When Ti2SnO6 in P-31m, trigonal (temperature: 300) is calculated with Boltzmann equation in the hybrid HSE06, the direction-averaged lattice thermal conductivity κ_lat at room temperature from the HSE06 phonon BTE is 7.52 W m-1 K-1, the HSE06-BTE phonon thermal conductivity at room temperature, minimised over all directions is 7.16 W m-1 K-1, the ratio of κ_L along the most conductive direction to that along the least conductive at room temperature (Boltzmann transport, HSE06) is 1.08, the average phonon linewidth as a percentage of frequency at room temperature from a BTE calculation at the HSE06 level is 5.57 % and the off-diagonal share of the lattice thermal conductivity at room temperature in an HSE06 BTE calculation is 8.58 %.
We ran Boltzmann equation in the hybrid HSE06 on Cs2CuTaSe4 in Fddd, orthorhombic (temperature: 300) and found that its direction-averaged lattice thermal conductivity κ_lat at room temperature from the HSE06 phonon BTE is 0.36 W m-1 K-1, its HSE06-BTE phonon thermal conductivity at room temperature, minimised over all directions is 0.17 W m-1 K-1, its ratio of κ_L along the most conductive direction to that along the least conductive at room temperature (Boltzmann transport, HSE06) is 4.19, its mean fractional phonon linewidth ⟨Γ/ω⟩ at room temperature from HSE06 is 6.9 % and its relative coherence contribution to the lattice thermal conductivity at room temperature (HSE06) is 29 %.
When PtSnS in Pca21, orthorhombic (temperature: 300) is calculated with Boltzmann equation in the hybrid HSE06, the direction-averaged lattice thermal conductivity κ_lat at room temperature from the HSE06 phonon BTE is 16.94 W m-1 K-1, the HSE06-BTE phonon thermal conductivity at room temperature, minimised over all directions is 14.83 W m-1 K-1, the ratio of κ_L along the most conductive direction to that along the least conductive at room temperature (Boltzmann transport, HSE06) is 1.29, the average phonon linewidth as a percentage of frequency at room temperature from a BTE calculation at the HSE06 level is 0.27 % and the off-diagonal share of the lattice thermal conductivity at room temperature in an HSE06 BTE calculation is 0.27 %.
We ran Boltzmann equation in the hybrid HSE06 on Be5CO5 in Imm2, orthorhombic (temperature: 300, grain: 20) and found that its direction-averaged lattice thermal conductivity κ_lat at room temperature from the HSE06 phonon BTE is 35.59 W m-1 K-1, its average phonon linewidth as a percentage of frequency at room temperature from a BTE calculation at the HSE06 level is 4.67 % and its orientation-averaged phonon thermal conductivity at room temperature for a crystallite size of 20 nm, calculated with the HSE06 hybrid functional is 13.6 W m-1 K-1.
We ran Boltzmann equation in the hybrid HSE06 on CdRh2Se4 in Fd-3m, cubic (temperature: 300, grain: 50) and found that its direction-averaged lattice thermal conductivity κ_lat at room temperature from the HSE06 phonon BTE is 12.50 W m-1 K-1, its HSE06-BTE phonon thermal conductivity at room temperature, minimised over all directions is 12.50 W m-1 K-1, its ratio of κ_L along the most conductive direction to that along the least conductive at room temperature (Boltzmann transport, HSE06) is 1.00, its average phonon linewidth as a percentage of frequency at room temperature from a BTE calculation at the HSE06 level is 0.71 %, its off-diagonal share of the lattice thermal conductivity at room temperature in an HSE06 BTE calculation is 2.14 % and its orientation-averaged phonon thermal conductivity at room temperature for a crystallite size of 50 nm, calculated with the HSE06 hybrid functional is 3.9 W m-1 K-1.
We ran Boltzmann equation in the hybrid HSE06 on K2Ba3Ta2W2O15 in P-3m1, trigonal (temperature: 300) and found that its direction-averaged lattice thermal conductivity κ_lat at room temperature from the HSE06 phonon BTE is 1.93 W m-1 K-1, its HSE06-BTE phonon thermal conductivity at room temperature, minimised over all directions is 0.74 W m-1 K-1, its ratio of κ_L along the most conductive direction to that along the least conductive at room temperature (Boltzmann transport, HSE06) is 3.43, its average phonon linewidth as a percentage of frequency at room temperature from a BTE calculation at the HSE06 level is 2.91 % and its off-diagonal share of the lattice thermal conductivity at room temperature in an HSE06 BTE calculation is 22.70 %.
We ran Boltzmann equation in the hybrid HSE06 on Be2Ge3O8 in Pmn21, orthorhombic (temperature: 300) and found that its direction-averaged lattice thermal conductivity κ_lat at room temperature from the HSE06 phonon BTE is 30.43 W m-1 K-1, its HSE06-BTE phonon thermal conductivity at room temperature, minimised over all directions is 15.50 W m-1 K-1, its ratio of κ_L along the most conductive direction to that along the least conductive at room temperature (Boltzmann transport, HSE06) is 3.09, its average phonon linewidth as a percentage of frequency at room temperature from a BTE calculation at the HSE06 level is 0.80 % and its off-diagonal share of the lattice thermal conductivity at room temperature in an HSE06 BTE calculation is 2.00 %.
We ran Boltzmann equation in the hybrid HSE06 on LiAg3Si2O6 in Pca21, orthorhombic (temperature: 300) and found that its direction-averaged lattice thermal conductivity κ_lat at room temperature from the HSE06 phonon BTE is 1.11 W m-1 K-1, its HSE06-BTE phonon thermal conductivity at room temperature, minimised over all directions is 0.89 W m-1 K-1, its ratio of κ_L along the most conductive direction to that along the least conductive at room temperature (Boltzmann transport, HSE06) is 1.61, its average phonon linewidth as a percentage of frequency at room temperature from a BTE calculation at the HSE06 level is 5.23 % and its off-diagonal share of the lattice thermal conductivity at room temperature in an HSE06 BTE calculation is 46.43 %.
When behierite (tantalum orthoborate) (temperature: 300) is calculated with Boltzmann equation in the hybrid HSE06, the direction-averaged lattice thermal conductivity κ_lat at room temperature from the HSE06 phonon BTE is 48.42 W m-1 K-1, the phonon thermal conductivity κ_ph at room temperature in the direction of poorest heat conduction, calculated with HSE06 is 44.8 W m-1 K-1, the ratio of κ_L along the most conductive direction to that along the least conductive at room temperature (Boltzmann transport, HSE06) is 1.24, the average phonon linewidth as a percentage of frequency at room temperature from a BTE calculation at the HSE06 level is 0.62 % and the off-diagonal share of the lattice thermal conductivity at room temperature in an HSE06 BTE calculation is 0.94 %.
When ordered ZnHf0.5Ti0.5N2 in Pc, monoclinic (temperature: 300) is calculated with Boltzmann equation in the hybrid HSE06, the direction-averaged lattice thermal conductivity κ_lat at room temperature from the HSE06 phonon BTE is 19.86 W m-1 K-1, the phonon thermal conductivity κ_ph at room temperature in the direction of poorest heat conduction, calculated with HSE06 is 19.2 W m-1 K-1, the ratio of κ_L along the most conductive direction to that along the least conductive at room temperature (Boltzmann transport, HSE06) is 1.08, the average phonon linewidth as a percentage of frequency at room temperature from a BTE calculation at the HSE06 level is 1.25 % and the off-diagonal share of the lattice thermal conductivity at room temperature in an HSE06 BTE calculation is 0.84 %.
When Lu5AlTeO12 in C2, monoclinic (temperature: 300) is calculated with Boltzmann equation in the hybrid HSE06, the direction-averaged lattice thermal conductivity κ_lat at room temperature from the HSE06 phonon BTE is 8.61 W m-1 K-1, the HSE06-BTE phonon thermal conductivity at room temperature, minimised over all directions is 7.82 W m-1 K-1, the ratio of κ_L along the most conductive direction to that along the least conductive at room temperature (Boltzmann transport, HSE06) is 1.24, the average phonon linewidth as a percentage of frequency at room temperature from a BTE calculation at the HSE06 level is 1.38 % and the off-diagonal share of the lattice thermal conductivity at room temperature in an HSE06 BTE calculation is 4.22 %.
We ran Boltzmann equation in the hybrid HSE06 on La2(SeO3)2(SeO4) in C2/c, monoclinic (temperature: 300) and found that its direction-averaged lattice thermal conductivity κ_lat at room temperature from the HSE06 phonon BTE is 0.78 W m-1 K-1, its HSE06-BTE phonon thermal conductivity at room temperature, minimised over all directions is 0.64 W m-1 K-1, its ratio of κ_L along the most conductive direction to that along the least conductive at room temperature (Boltzmann transport, HSE06) is 1.40, its mean fractional phonon linewidth ⟨Γ/ω⟩ at room temperature from HSE06 is 6.4 % and its relative coherence contribution to the lattice thermal conductivity at room temperature (HSE06) is 48 %.
When AlSbO4 (aluminium antimonate) in Cmmm, orthorhombic (temperature: 300) is calculated with Boltzmann equation in the hybrid HSE06, the direction-averaged lattice thermal conductivity κ_lat at room temperature from the HSE06 phonon BTE is 44.24 W m-1 K-1, the phonon thermal conductivity κ_ph at room temperature in the direction of poorest heat conduction, calculated with HSE06 is 27.1 W m-1 K-1, the ratio of κ_L along the most conductive direction to that along the least conductive at room temperature (Boltzmann transport, HSE06) is 2.14, the average phonon linewidth as a percentage of frequency at room temperature from a BTE calculation at the HSE06 level is 0.79 % and the off-diagonal share of the lattice thermal conductivity at room temperature in an HSE06 BTE calculation is 0.60 %.
When Tl2Zn3Te4 in C2/c, monoclinic (temperature: 300) is calculated with Boltzmann equation in the hybrid HSE06, the direction-averaged lattice thermal conductivity κ_lat at room temperature from the HSE06 phonon BTE is 0.47 W m-1 K-1, the HSE06-BTE phonon thermal conductivity at room temperature, minimised over all directions is 0.43 W m-1 K-1, the ratio of κ_L along the most conductive direction to that along the least conductive at room temperature (Boltzmann transport, HSE06) is 1.22, the average phonon linewidth as a percentage of frequency at room temperature from a BTE calculation at the HSE06 level is 5.37 % and the off-diagonal share of the lattice thermal conductivity at room temperature in an HSE06 BTE calculation is 30.17 %.
When MgGa2GeN4 in Pmn21 (temperature: 300) is calculated with Boltzmann equation in the hybrid HSE06, the direction-averaged lattice thermal conductivity κ_lat at room temperature from the HSE06 phonon BTE is 95.21 W m-1 K-1, the HSE06-BTE phonon thermal conductivity at room temperature, minimised over all directions is 90.59 W m-1 K-1, the ratio of κ_L along the most conductive direction to that along the least conductive at room temperature (Boltzmann transport, HSE06) is 1.09, the average phonon linewidth as a percentage of frequency at room temperature from a BTE calculation at the HSE06 level is 0.43 % and the off-diagonal share of the lattice thermal conductivity at room temperature in an HSE06 BTE calculation is 0.17 %.
We ran Boltzmann equation in the hybrid HSE06 on Li5Cu4V3S12 in P222, orthorhombic (temperature: 300) and found that its direction-averaged lattice thermal conductivity κ_lat at room temperature from the HSE06 phonon BTE is 3.76 W m-1 K-1, its phonon thermal conductivity κ_ph at room temperature in the direction of poorest heat conduction, calculated with HSE06 is 1.98 W m-1 K-1, its κ_L,max/κ_L,min (HSE06, 300 K) is 3.3, its mean fractional phonon linewidth ⟨Γ/ω⟩ at room temperature from HSE06 is 2.6 % and its off-diagonal share of the lattice thermal conductivity at room temperature in an HSE06 BTE calculation is 3.63 %.
We ran Boltzmann equation in the hybrid HSE06 on ordered Ga0.75Al0.25N in P63mc, hexagonal (temperature: 300) and found that its direction-averaged lattice thermal conductivity κ_lat at room temperature from the HSE06 phonon BTE is 140.69 W m-1 K-1, its HSE06-BTE phonon thermal conductivity at room temperature, minimised over all directions is 139.22 W m-1 K-1, its ratio of κ_L along the most conductive direction to that along the least conductive at room temperature (Boltzmann transport, HSE06) is 1.03, its average phonon linewidth as a percentage of frequency at room temperature from a BTE calculation at the HSE06 level is 0.34 % and its off-diagonal share of the lattice thermal conductivity at room temperature in an HSE06 BTE calculation is 0.29 %.
We ran Boltzmann equation in the hybrid HSE06 on Sc3GaZr3O12 in R3, rhombohedral (temperature: 300) and found that its direction-averaged lattice thermal conductivity κ_lat at room temperature from the HSE06 phonon BTE is 3.58 W m-1 K-1, its phonon thermal conductivity κ_ph at room temperature in the direction of poorest heat conduction, calculated with HSE06 is 3.30 W m-1 K-1, its ratio of κ_L along the most conductive direction to that along the least conductive at room temperature (Boltzmann transport, HSE06) is 1.26, its average phonon linewidth as a percentage of frequency at room temperature from a BTE calculation at the HSE06 level is 3.24 % and its off-diagonal share of the lattice thermal conductivity at room temperature in an HSE06 BTE calculation is 23.00 %.
We ran Boltzmann equation in the hybrid HSE06 on ZnPt2O5 in Pmn21 (temperature: 300) and found that its direction-averaged lattice thermal conductivity κ_lat at room temperature from the HSE06 phonon BTE is 30.02 W m-1 K-1, its HSE06-BTE phonon thermal conductivity at room temperature, minimised over all directions is 12.25 W m-1 K-1, its ratio of κ_L along the most conductive direction to that along the least conductive at room temperature (Boltzmann transport, HSE06) is 4.65, its average phonon linewidth as a percentage of frequency at room temperature from a BTE calculation at the HSE06 level is 0.68 % and its off-diagonal share of the lattice thermal conductivity at room temperature in an HSE06 BTE calculation is 0.58 %.
When KNi2CoO6 in Cmcm, orthorhombic (temperature: 300) is calculated with Boltzmann equation in the hybrid HSE06, the direction-averaged lattice thermal conductivity κ_lat at room temperature from the HSE06 phonon BTE is 41.68 W m-1 K-1, the HSE06-BTE phonon thermal conductivity at room temperature, minimised over all directions is 1.93 W m-1 K-1, the ratio of κ_L along the most conductive direction to that along the least conductive at room temperature (Boltzmann transport, HSE06) is 34.23, the average phonon linewidth as a percentage of frequency at room temperature from a BTE calculation at the HSE06 level is 0.69 % and the off-diagonal share of the lattice thermal conductivity at room temperature in an HSE06 BTE calculation is 1.99 %.
When Al4Ge3O12 in C2/m, monoclinic (temperature: 300) is calculated with Boltzmann equation in the hybrid HSE06, the direction-averaged lattice thermal conductivity κ_lat at room temperature from the HSE06 phonon BTE is 23.49 W m-1 K-1, the HSE06-BTE phonon thermal conductivity at room temperature, minimised over all directions is 14.53 W m-1 K-1, the ratio of κ_L along the most conductive direction to that along the least conductive at room temperature (Boltzmann transport, HSE06) is 2.59, the average phonon linewidth as a percentage of frequency at room temperature from a BTE calculation at the HSE06 level is 0.85 % and the off-diagonal share of the lattice thermal conductivity at room temperature in an HSE06 BTE calculation is 2.38 %.
When calcite-type aluminium orthoborate (temperature: 300) is calculated with Boltzmann equation in the hybrid HSE06, the direction-averaged lattice thermal conductivity κ_lat at room temperature from the HSE06 phonon BTE is 42.17 W m-1 K-1, the HSE06-BTE phonon thermal conductivity at room temperature, minimised over all directions is 40.64 W m-1 K-1, the ratio of κ_L along the most conductive direction to that along the least conductive at room temperature (Boltzmann transport, HSE06) is 1.06, the average phonon linewidth as a percentage of frequency at room temperature from a BTE calculation at the HSE06 level is 0.60 % and the off-diagonal share of the lattice thermal conductivity at room temperature in an HSE06 BTE calculation is 1.00 %.
We ran Boltzmann equation in the hybrid HSE06 on ordered In0.25Al0.75As in P-43m, cubic (temperature: 300) and found that its direction-averaged lattice thermal conductivity κ_lat at room temperature from the HSE06 phonon BTE is 31.21 W m-1 K-1, its HSE06-BTE phonon thermal conductivity at room temperature, minimised over all directions is 31.21 W m-1 K-1, its ratio of κ_L along the most conductive direction to that along the least conductive at room temperature (Boltzmann transport, HSE06) is 1.00, its average phonon linewidth as a percentage of frequency at room temperature from a BTE calculation at the HSE06 level is 0.35 % and its off-diagonal share of the lattice thermal conductivity at room temperature in an HSE06 BTE calculation is 0.63 %.
We ran Boltzmann equation in the hybrid HSE06 on CsInTe2 in I4/mcm (temperature: 300) and found that its direction-averaged lattice thermal conductivity κ_lat at room temperature from the HSE06 phonon BTE is 0.87 W m-1 K-1, its HSE06-BTE phonon thermal conductivity at room temperature, minimised over all directions is 0.43 W m-1 K-1, its ratio of κ_L along the most conductive direction to that along the least conductive at room temperature (Boltzmann transport, HSE06) is 4.06, its average phonon linewidth as a percentage of frequency at room temperature from a BTE calculation at the HSE06 level is 3.23 % and its off-diagonal share of the lattice thermal conductivity at room temperature in an HSE06 BTE calculation is 7.25 %.
When MgO (Fm-3m) is measured, the thermal conductivity is 53 W/(m K) (300 K, time-domain thermoreflectance). When MgO in Fm-3m (temperature: 300, grain: 20) is calculated with Boltzmann equation in the hybrid HSE06, the direction-averaged lattice thermal conductivity κ_lat at room temperature from the HSE06 phonon BTE is 54.43 W m-1 K-1, the HSE06-BTE phonon thermal conductivity at room temperature, minimised over all directions is 54.43 W m-1 K-1, the ratio of κ_L along the most conductive direction to that along the least conductive at room temperature (Boltzmann transport, HSE06) is 1.00, the average phonon linewidth as a percentage of frequency at room temperature from a BTE calculation at the HSE06 level is 0.80 %, the off-diagonal share of the lattice thermal conductivity at room temperature in an HSE06 BTE calculation is 0.00 % and the orientation-averaged phonon thermal conductivity at room temperature for a crystallite size of 20 nm, calculated with the HSE06 hybrid functional is 19.2 W m-1 K-1.
We ran Boltzmann equation in the hybrid HSE06 on Mg3VO4 in P2/c (temperature: 300, grain: 20) (remark: without scattering by spins) and found that its direction-averaged lattice thermal conductivity κ_lat at room temperature from the HSE06 phonon BTE is 22.87 W m-1 K-1, its HSE06-BTE phonon thermal conductivity at room temperature, minimised over all directions is 19.69 W m-1 K-1, its ratio of κ_L along the most conductive direction to that along the least conductive at room temperature (Boltzmann transport, HSE06) is 1.30 and its orientation-averaged phonon thermal conductivity at room temperature for a crystallite size of 20 nm, calculated with the HSE06 hybrid functional is 8.3 W m-1 K-1.
We ran Boltzmann equation in the hybrid HSE06 on BaCu2O4 in Fmmm, orthorhombic (temperature: 300) and found that its direction-averaged lattice thermal conductivity κ_lat at room temperature from the HSE06 phonon BTE is 10.39 W m-1 K-1, its HSE06-BTE phonon thermal conductivity at room temperature, minimised over all directions is 2.59 W m-1 K-1, its ratio of κ_L along the most conductive direction to that along the least conductive at room temperature (Boltzmann transport, HSE06) is 9.74, its average phonon linewidth as a percentage of frequency at room temperature from a BTE calculation at the HSE06 level is 1.93 % and its off-diagonal share of the lattice thermal conductivity at room temperature in an HSE06 BTE calculation is 4.10 %.
When LaMoO3 in Pnma (temperature: 300) is calculated with Boltzmann equation in the hybrid HSE06 (remark: without scattering by spins), the direction-averaged lattice thermal conductivity κ_lat at room temperature from the HSE06 phonon BTE is 5.34 W m-1 K-1, the HSE06-BTE phonon thermal conductivity at room temperature, minimised over all directions is 4.93 W m-1 K-1 and the ratio of κ_L along the most conductive direction to that along the least conductive at room temperature (Boltzmann transport, HSE06) is 1.15.
When ZnHfN2 in P3m1, trigonal (temperature: 300) is calculated with Boltzmann equation in the hybrid HSE06, the direction-averaged lattice thermal conductivity κ_lat at room temperature from the HSE06 phonon BTE is 9.90 W m-1 K-1, the phonon thermal conductivity κ_ph at room temperature in the direction of poorest heat conduction, calculated with HSE06 is 8.20 W m-1 K-1, the ratio of κ_L along the most conductive direction to that along the least conductive at room temperature (Boltzmann transport, HSE06) is 1.30, the average phonon linewidth as a percentage of frequency at room temperature from a BTE calculation at the HSE06 level is 2.92 % and the off-diagonal share of the lattice thermal conductivity at room temperature in an HSE06 BTE calculation is 2.03 %.
When Mg2Nb2O7 in C2/c (temperature: 300) is calculated with Boltzmann equation in the hybrid HSE06, the direction-averaged lattice thermal conductivity κ_lat at room temperature from the HSE06 phonon BTE is 6.24 W m-1 K-1, the HSE06-BTE phonon thermal conductivity at room temperature, minimised over all directions is 5.81 W m-1 K-1, the ratio of κ_L along the most conductive direction to that along the least conductive at room temperature (Boltzmann transport, HSE06) is 1.19, the average phonon linewidth as a percentage of frequency at room temperature from a BTE calculation at the HSE06 level is 1.91 % and the off-diagonal share of the lattice thermal conductivity at room temperature in an HSE06 BTE calculation is 11.45 %.
When InGa2P3 in Imm2, orthorhombic (temperature: 300) is calculated with Boltzmann equation in the hybrid HSE06, the direction-averaged lattice thermal conductivity κ_lat at room temperature from the HSE06 phonon BTE is 53.53 W m-1 K-1, the HSE06-BTE phonon thermal conductivity at room temperature, minimised over all directions is 49.55 W m-1 K-1, the ratio of κ_L along the most conductive direction to that along the least conductive at room temperature (Boltzmann transport, HSE06) is 1.19, the average phonon linewidth as a percentage of frequency at room temperature from a BTE calculation at the HSE06 level is 0.32 % and the off-diagonal share of the lattice thermal conductivity at room temperature in an HSE06 BTE calculation is 0.13 %.
When TlBaLaSi3O9 in P-1 (temperature: 300) is calculated with Boltzmann equation in the hybrid HSE06, the direction-averaged lattice thermal conductivity κ_lat at room temperature from the HSE06 phonon BTE is 0.76 W m-1 K-1, the HSE06-BTE phonon thermal conductivity at room temperature, minimised over all directions is 0.70 W m-1 K-1, the ratio of κ_L along the most conductive direction to that along the least conductive at room temperature (Boltzmann transport, HSE06) is 1.23, the mean fractional phonon linewidth ⟨Γ/ω⟩ at room temperature from HSE06 is 4.0 % and the off-diagonal share of the lattice thermal conductivity at room temperature in an HSE06 BTE calculation is 36.81 %.